Simulation summary

| Crystal | Symmetry | Case | Functional | Remark | Result | experiment |
|---|---|---|---|---|---|---|
| MoP | P-6m2 | - | PBEsol | - | volume per atom 14.1 Å^3/atom | volume 14.35 Å³/atom (diffraction) |
| PdSeS | P2₁3 | - | r2SCAN | doubtful: the cell and its end members may not have kept one structure | enthalpy of mixing ΔH_mix from the Pa-3 end members PdSe₂ and PdS₂ 20.02 meV per atom | - |
| HfVGe(001) surface | I4/mmm | 7.2-Å-thick slab | PBE | - | specific surface energy 1.81 J/m2 | - |
| Ni (nickel) | - | (110) face, 14.7-Å-thick slab | PBEsol | - | net magnetic moment μ 0.64 μB per atom | - |